First-principles data

Crystal; Symmetry; System; observed; Method; Average volume per atom [A^3/atom]
C₄H₇BrINS₂; Cc, No. 9; under uniaxial strain of -4.5% in the [100] direction; unstrained C4H7BrINS2 (Cc): volume = 14.56 Å³/atom (293 K, diffraction); HSE06+D3; 14.5
Fe₂CoAlC; P4/mmm, No. 123; P = 6 GPa; -; MACE-MPA-0 (machine-learned potential); 10.2
Li₃Mg; Fm3̄m, No. 225; -; -; PET-OMat-S (machine-learned potential); 20.1
FeCo₃Ni₄; Immm, No. 71; -; -; r2SCAN; 10.8
Nb₃Ta₂W₃; Immm, No. 71; -; -; r2SCAN+SOC; 17.1
Sn₂PtS₃Se₃; P3m1, No. 156; under biaxial strain of +0.8% in the (0001) plane; -; r2SCAN+D3(BJ); 23.1
Ti₆C₅S; C2/m, No. 12; -; -; PBEsol; 10.7
K2AgF3; P-3m1; -; -; LDA; 15.8